Simulation summary

Compound, Space group, System, Functional, Calculated VBM–CBM gap [eV], experiment
Au2LiKS2, Amm2, -0.8% biaxial strain in the (001) plane, GW (G0W0 from PBE), 2.85, -
ZrTiSi4, Amm2, on the lattice of TiVSi4, r²SCAN, 0.00, -
Hg6SSe5, R3, -, r²SCAN, 0.00, -
Pb3ZnS2Se2, Cm, -, HSE03, 1.35, -
SeMoO6, P4/mmm, on the lattice of WMoO6, GGA-PBE, 0.00, -
1T-HfS2, -, +1.6% biaxial strain in the (0001) plane, TPSS, 1.00, unstrained HfS2 (P-3m1): band gap 2.0 eV (indirect)
SnTi2O6, C2, +2% biaxial strain in the (001) plane, GLLB-SC, 6.27, -
orthorhombic Ba2SiO4, -, at 3 GPa, HSE06@PBE, 6.69, -
h-ScN, P63/mmc, -, GGA-PBEsol, 0.33, ScN (Fm-3m): band gap 0.9 eV
MnVAsSb, P3m1, at 4 GPa, r²SCAN, 0.00, -
Ta2O5, Pmmn, +1.5% uniaxial strain along [001], HSE06@PBE, 4.22, "unstrained Ta2O5 (Amm2): band gap 4.0 eV (powder, diffuse reflectance)"
TiZrO4, I-4m2, +1.6% biaxial strain in the (001) plane, HSE, 3.48, "unstrained TiZrO4 (alloy, Pbcn): band gap 3.65 eV (diffuse reflectance at room temperature)"
TaZrSi, Ima2, -, optB88-vdW, 0.00, -
ferroelectric orthorhombic HfO2, -, -3.6% biaxial strain in the (001) plane, HSE06@PBE, 6.14, "unstrained HfO2 (monoclinic, P21/c): band gap 5.7 eV"
WVN2, Imm2, -2% uniaxial strain along [100], r²SCAN, 0.00, -
Al5InP2As4, Pmm2, +2.4% biaxial strain in the (010) plane, GGA-PBE, 1.17, -
Sb2Se3, P61, -, HSE06@PBE, 1.28, "Sb2Se3 (orthorhombic, Pnma): band gap 1.2 eV (0 K, approximate)"
Al4MgCdO8, F-43m, -, GGA-PBEsol, 3.43, -
Ge5Si3, P3m1, -, GFN1-xTB (tight binding), 0.27, -
Al2PAs, R3m, +1.5% biaxial strain in the (0001) plane, GW (G0W0 from PBE), 2.07, -
TlCr2, I4/mmm, -3% biaxial strain in the (001) plane, GGA-PBE, 0.00, -
Si2N2O, Cmc21, -3% biaxial strain in the (010) plane, GGA-PBE, 5.42, -
ZnCdO2, R3m, +2% biaxial strain in the (0001) plane, PBEsol0, 1.94, -
Bi2LuO4Cl, P4/mmm, -, r²SCAN, 1.77, -